Simulation summary

BLYP+U predicts that Ce2TiO6 in P-3m1 has a cell volume per atom of 13.0 Å3/atom.

DFT (PBE) predicts that zinc-blende GaAs ((110) biaxial strain, ε = -1%) has a cell volume per atom of 23.6 Å3/atom. When unstrained GaAs (F-43m) is measured, the volume is 22.59 Å³/atom (diffraction).

DFT-LDA gives GaS in P63/mmc a cell volume per atom of 17.2 Å3/atom.

DFT (PBE) predicts that Mn2Fe2PtNi5 in P4mm has a cell volume per atom of 12.2 Å3/atom.

WC gives ordered Cd0.4Zn0.6S in #160 ((11-20) biaxial strain, ε = -1%) a cell volume per atom of 21.0 Å3/atom.

MACE-MPA-0 (machine-learned potential) gives Co9 Ir1 Rh2 in #189 ((0001) biaxial strain, ε = +1.5%) a cell volume per atom of 12.3 Å3/atom.

DFT (PBE) predicts that Al1 Bi1 Ga2 P4 in #6 has a cell volume per atom of 23.2 Å3/atom.

r2SCAN meta-GGA predicts that Cd2 Mg1 S3 in #186 ((10-10) biaxial strain, ε = +1%) has a cell volume per atom of 24.7 Å3/atom.